Simulation summary

hcp copper was studied in DFT (PBE), where its atomic volume equals 11.9 Å^3/atom. In experiments on Cu (Fm-3m), the volume is 11.79 Å³/atom (293 K, diffraction). ZrSi (zirconium monosilicide) (space group Cmcm, no. 63) was studied in DFT-LDA, where its atomic volume equals 19.7 Å^3/atom. In the lab, it shows a volume of 17.49 Å³/atom (diffraction). WMo7N8 (space group Cm, no. 8) was studied in r2SCAN meta-GGA, where its atomic volume equals 10.1 Å^3/atom. CaSn2CdO4 (space group Pm, no. 6) (3 GPa) was studied in DFT-LDA, where its atomic volume equals 16.5 Å^3/atom. La2Ni2I (space group P-6m2, no. 187) ((11-20) in-plane biaxial strain of -1.5%) was studied in DFT (PBE), where its atomic volume equals 26.4 Å^3/atom. Within r2SCAN meta-GGA, HfWMo2N4 (space group C2/m, no. 12) ((001) in-plane biaxial strain of +3%) is found to have an atomic volume of 10.9 Å^3/atom. Within rev-vdW-DF2, PI3 (phosphorus triiodide) (space group R-3, no. 148) (-1.5% uniaxial deformation along [1-100]) is found to have an atomic volume of 36.5 Å^3/atom. Within DFT (PBEsol), stannite-type Cu2HgGeS4 ((001) in-plane biaxial strain of -2%) is found to have an atomic volume of 19.2 Å^3/atom. In the lab, unstrained Cu2HgGeS4 (I-42m) shows a volume of 19.84 Å³/atom (diffraction). Within r2SCAN meta-GGA, zinc-blende SiGe (space group F-43m) (-2.25% biaxial strain in the (001) plane) is found to have an atomic volume of 20.7 Å^3/atom. Mo4S5Se3 (space group Pm, no. 6) (ordering with Pm symmetry, 35% of pairs unlike) was studied in DFT-LDA, where its atomic volume equals 17.9 Å^3/atom. Within DFT (PBEsol), TiNiSi4 (space group F222) (at 20 GPa) is found to have an atomic volume of 11.7 Å^3/atom. TaNb3C2N2 (space group C2/m, no. 12) ((100) in-plane biaxial strain of +1.5%) was studied in DFT (PBE), where its atomic volume equals 11.2 Å^3/atom. SiC (silicon carbide) (space group P-6m2, no. 187) was studied in DFT (PBE), where its atomic volume equals 9.1 Å^3/atom. Experimentally, SiC (R3m) has a volume of 10.33 Å³/atom (diffraction). PbCd3S4 (space group R3m) was studied in DFT (PBE), where its atomic volume equals 28.3 Å^3/atom. diamond-cubic germanium (space group Fd-3m, no. 227) was studied in GFN1-xTB (tight binding), where its atomic volume equals 24.4 Å^3/atom. Experiment gives Ge (Fd-3m) a volume of 22.64 Å³/atom (298 K, diffraction). Within DFT (PBEsol), beta-silicon nitride (space group P6_3/m, no. 176) (relaxed from P63) is found to have an atomic volume of 10.5 Å^3/atom. In the lab, it shows a volume of 10.39 Å³/atom (150 K, diffraction).